PtHf$_{2}$S$_{2}$Se$_{4}$ (space group Cm, monoclinic), [001] axis strained uniaxially by +2% by rev-vdW-DF2 -> hole effective mass (harmonic mean over directions) 0.402 m0, total energy per atom referenced to zero strain 0.514 meV per atom, axial stress under uniaxial loading (tensile positive) 0.402 GPa
Sn$_{2}$NbSe$_{2}$S$_{4}$ (space group C2/m, monoclinic), (001) plane strained biaxially by +1.5% by HSEsol -> electronic density of states near the Fermi level (within about 0.2 eV) 0.177 states/eV per atom
Hg2GeTe4 (space group I-42m) by PBEsol+D3(BJ) -> theoretical band gap E$_{g}$ 0.46 eV [lab value: Hg2GeTe4 (I-4): band gap 0.4 eV (polycrystal, Goldsmid-Sharp estimate from the measured Seebeck maximum)]
W$_{4}$Ti (space group I4/m, tetragonal) by EAM (force field) -> average volume per atom 16.2 Å^3/atom
AlFe$_{7}$ (space group I4/mmm, tetragonal), (001) plane strained biaxially by +1.2% by HSE06 -> electronic density of states near the Fermi level (within about 0.2 eV) 0.423 states/eV per atom, spin polarization near the Fermi level -43.69 %, maximum site-projected spin moment 2.876 Bohr magnetons
LuCaLiF$_{6}$ (space group P3, trigonal) by PBEsol -> isotropic shear modulus μ (Hill approximation) 44.26 GPa, Hill-averaged Young's modulus 113.8 GPa, C$_{11}$ 127.2 GPa, C$_{12}$ 57.67 GPa, C$_{13}$ 67.00 GPa
MoNbSe$_{4}$ (space group R3m, rhombohedral) by r2SCAN+rVV10 -> electronic density of states near the Fermi level (within about 0.4 eV) 0.378 states/eV per atom
corundum-type V2O3 (space group R-3c), -0.5% biaxial strain in the (11-20) plane by HSE06 -> magnetic moment per atom 0.80 μB/atom
NbMo$_{2}$Ge$_{2}$ (space group P4/mbm, tetragonal) by revTPSS (remark: doubtful) -> electronic density of states near the Fermi level (within about 0.2 eV) 0.850 states/eV per atom
IrCo$_{7}$Ti$_{8}$ (space group I4/mmm, tetragonal), P = 12 GPa by r2SCAN -> lattice constant a 8.328 Å, cell length c 5.889 Å, theoretical density 8.030 g/cc, average distance from each atom to its closest neighbor 2.527 Å, shortest bond length from Ti to its first coordination sphere 2.514 Å, distance from Ti to its farthest first-shell neighbor 2.994 Å
AlNiWTa (space group F$\bar{4}$3m, cubic) by r2SCAN -> E$_{form}$ -0.02 eV/atom
FeRh$_{4}$ (space group R$\bar{3}$m, rhombohedral), P = 12 GPa by r2SCAN (remark: doubtful) -> average volume per atom 13.0 Å^3/atom
BiSn$_{2}$TeSe$_{3}$ (space group C2, monoclinic) by r2SCAN -> electronic density of states near the Fermi level (within about 0.4 eV) 0.269 states/eV per atom
NO$_{2}$ (space group P2$_{1}$/c, monoclinic) by rev-vdW-DF2 -> average volume per atom 12.8 Å^3/atom [lab value: volume 13.54 Å³/atom (228 K, diffraction)]
wurtz-kesterite ZnAg$_{2}$SiS$_{4}$, P = 1.5 GPa by r2SCAN -> m$_{e}$* 0.23 m0
SbGa$_{3}$P$_{2}$As$_{2}$ (space group Cm, monoclinic) by GFN1-xTB (tight binding) (remark: without LO-TO splitting) -> highest optical phonon frequency at Γ 328 cm-1